Computed values

Measurements on BeAlSiO4(OH) (P21/c) find a volume of 8.67 Å³/atom (diffraction). When euclase (BeAlSiO4(OH)) is calculated with r²SCAN, at 300 K with vibrations, the volume is 8.8 Å³/atom.
When Mg10Si3O14(OH)4 (Pnn2) is measured, the volume is 8.94 Å³/atom (diffraction). We ran AM05 on Mg10Si3O14(OH)4 (Pnn2) and found that its volume is 9.0 Å³/atom.
As measured, CdCl2 (R-3m) has a volume of 24.94 Å³/atom (diffraction). When cadmium(II) chloride (R-3m) is calculated with B3LYP (remark: it relaxed far from the starting structure), the volume is 40.1 Å³/atom.
As measured, ZnCr2S4 (Fd-3m) has a volume of 17.72 Å³/atom (diffraction). We ran r²SCAN+D4 on thiospinel zinc thiochromite and found that its volume is 17.6 Å³/atom.
Measurements on BaSm2CuO5 (Pnma) find a volume of 14.42 Å³/atom (diffraction). When green phase BaSm2CuO5 is calculated with HSEsol, the volume is 14.0 Å³/atom.
Experiment gives DyFeO3 (Pnma) a volume of 11.31 Å³/atom (293 K, diffraction). When dysprosium orthoferrite (Pnma) is calculated with BLYP, the volume is 11.8 Å³/atom.
Experimentally, CrSi2 (P6222) has a volume of 12.02 Å³/atom (diffraction). When C40 chromium disilicide is calculated with vdW-DF3-opt2, the volume is 11.8 Å³/atom.
When HgGa2S4 (I-4) is measured, the volume is 22.21 Å³/atom (diffraction). When defect chalcopyrite mercury thiogallate is calculated with r²SCANh, the volume is 22.8 Å³/atom.
In the lab, WO3 (P21/c) shows a volume of 13.22 Å³/atom (diffraction). We ran PET-OMATPES (a learned potential that was trained on r²SCAN), at its own relaxed structure and not DFT's on monoclinic tungsten(VI) oxide (P2_1/c) and found that its volume is 13.4 Å³/atom.
In experiments on Bi2WO6 (Pca21), the volume is 13.55 Å³/atom (diffraction). When gamma-BWO is calculated with GGA-PBEsol, the volume is 13.6 Å³/atom.
As measured, ZrZn2 (Fd-3m) has a volume of 16.86 Å³/atom (diffraction). We ran BEEF-vdW on C15 ZrZn2 (Fd-3m) and found that its volume is 17.1 Å³/atom.
Measurements on KTaO3 (Pm-3m) find a volume of 12.69 Å³/atom (298 K, diffraction). We ran AM05 on cubic KTO and found that its volume is 12.7 Å³/atom.
When BaTiSi3O9 (P-6c2) is measured, the volume is 13.31 Å³/atom (diffraction). When benitoite-type BaTiSi3O9 is calculated with AM05, the volume is 13.5 Å³/atom.
We ran GGA-PBEsol on Zr5Sn3 (P63/mcm) and found that its volume is 22.1 Å³/atom.
As measured, AlBr3 (P21/c) has a volume of 34.16 Å³/atom (293 K, diffraction). When aluminum tribromide (P2_1/c) is calculated with GGA-PBE (remark: it relaxed far from the starting structure), the volume is 47.3 Å³/atom.
Experiment gives Sn (Fd-3m) a volume of 34.19 Å³/atom (diffraction). We ran vdW-DF-cx on alpha-tin and found that its volume is 35.1 Å³/atom.